Computed values

Q: What does HSE give for the (10-10) surface of CaPd4Ga2Al [R-3m] (5.0 Å film)?
A: The calculated band gap E_g is 0.00 eV.

Task: estimate the HISS result for the (100) surface of Rh3GeBi2 [Cmc21] (11.6 Å film).
Answer: calculated band gap E_g 0.00 eV

Q: What does DFT-LDA give for the (001) surface of Nb3Ru [Cmcm] (4.5 Å film)?
A: The calculated band gap E_g is 0.00 eV.

Task: estimate the r²SCAN+SOC result for TiNb2Si5Ge [C2].
Answer: calculated band gap E_g 0.00 eV

Task: estimate the r²SCAN result for the (101) surface of SrSc2In3 [P4/mmm] (10.4 Å film).
Answer: calculated band gap E_g 0.00 eV

Q: What does HISS give for VNi5 [C2/m]?
A: The calculated band gap E_g is 0.00 eV.

Task: estimate the vdW-DF-C09 result for YCu4Ga2 [I4/mmm].
Answer: calculated band gap E_g 0.00 eV

Q: What does HSE give for a (100) film of PdAu4Ag3 (about 10 Å thick ({110} on the underlying tetragonal axes))?
A: The calculated band gap E_g is 0.00 eV.

Task: estimate the PBEsol+DMFT result for the (100) surface of HoFe2B2 [I4/mmm] (3.6 Å thick film) (remark: 4f levels left out).
Answer: calculated band gap E_g 0.00 eV

Q: What does GGA-PBEsol give for a (110) film of MgZrPd2 (about 9 Å thick, with Sn for the outermost Mg)?
A: The calculated band gap E_g is 0.00 eV.

Q: What does r²SCAN give for the (110) surface of NbN [I41md] (6.1 Å film)?
A: The calculated band gap E_g is 0.30 eV.
In experiments on bulk NbN (Fm-3m), the band gap is 0 eV (a metal, no gap).

Q: What does PBEsol+D3(BJ) give for Cs3Ag3As2 [R-3m]?
A: The calculated band gap E_g is 1.50 eV.